SCAN gives Ti₆Pb₂O (P3̄m1) a density of states within about 0.4 eV of the Fermi level of 0.948 states/eV per atom.

HSE predicts that BaMn2Bi2 (P21/m) (remark: not the ground state; doubtful: it relaxed to a cell whose proportions differ from the given one's by over 8%) has a density of states within about 0.4 eV of the Fermi level of 0.156 states/eV per atom, a spin polarisation near the Fermi level of -7.45 % and a largest spin moment on one atom of 4.743 μB. In experiments on BaMn2Bi2 (I4/mmm), the ordered moment is 3.83 μB (for Mn, at 4 K, by neutron diffraction, on a single crystal).

HSE gives Ca₃Ag₂Al₉ (C2/m) a density of states within about 0.4 eV of the Fermi level of 0.202 states/eV per atom.

GGA-PBEsol predicts that Pd incorporated on the Co sublattice (PdCo) (5-fold site) in YCo₂Ge₂ (Cmme) (1/12 substitution) has a density of states within about 0.4 eV of the Fermi level of 0.716 states/eV per atom.

r²SCAN predicts that Cu incorporated on the Pd sublattice (CuPd) (site 1 of 7) in Mo₃Pd₁₃ (Amm2) (1/26 substitution) has a density of states within about 0.4 eV of the Fermi level of 0.829 states/eV per atom.

DFT-LDA gives Hf incorporated on the Sc sublattice (HfSc) in Sc₂RhGa₈ (Cmmm) (1/6 substitution) a density of states within about 0.4 eV of the Fermi level of 0.330 states/eV per atom.

r²SCAN gives Ge incorporated on the Ga sublattice (GeGa) (9-fold site) in Sr₂Ga₂Al (C2/m) (1/12 substitution) a density of states within about 0.4 eV of the Fermi level of 0.432 states/eV per atom.

r²SCAN gives Y₂ScInN (P4/mmm) a density of states within about 0.4 eV of the Fermi level of 0.477 states/eV per atom.

HSE predicts that Zn incorporated on the Au sublattice (ZnAu) in Ba₂AuCu (Pmc2₁) (1/8 substitution) has a density of states within about 0.4 eV of the Fermi level of 0.556 states/eV per atom.

r2SCAN+rVV10 gives V₅FeC₂ (Pmn2₁) a density of states within about 0.4 eV of the Fermi level of 0.874 states/eV per atom and an energy of mixing from V3C and Fe3C in the Pnma structure of 40.92 meV/atom.

HSE predicts that a neutral Si vacancy (VSi) in Y₆Si₂SbTe₃ (P1̄) (simulation box of 36 atoms) has a density of states within about 0.4 eV of the Fermi level of 0.276 states/eV per atom.

GGA-PBEsol gives a neutral Pt vacancy (site 3 of 4) in Hf2Pt9Pd (P4/mmm) (24-atom cell) (remark: doubtful) a density of states within about 0.4 eV of the Fermi level of 0.802 states/eV per atom.

r²SCAN predicts that Cu incorporated on the Fe sublattice (CuFe) (next to 4 Fe and 4 Ge) in Fe₂CoGe (F4̄3m) (doped with 25% copper) has a density of states within about 0.4 eV of the Fermi level of 0.457 states/eV per atom, a spin polarisation near the Fermi level of -26.57 %, a net spin moment of the cell of 10.76 μB and a largest spin moment on one atom of 2.942 μB.

GGA-PBEsol gives Mg incorporated on the Ca sublattice (MgCa) (next to 6 Ca and 8 Pd) in Ca₃LaPd₄ (P4/mmm) (1/12 substitution) (remark: doubtful) a density of states within about 0.4 eV of the Fermi level of 0.399 states/eV per atom.

TM predicts that IrPt₂Ni₃Al₆ (P4mm) has a density of states within about 0.4 eV of the Fermi level of 0.398 states/eV per atom.

HSE predicts that Au incorporated on the Ag sublattice (AuAg) in LaYAgZn (F4̄3m) (1/8 substitution) has a density of states within about 0.4 eV of the Fermi level of 0.730 states/eV per atom.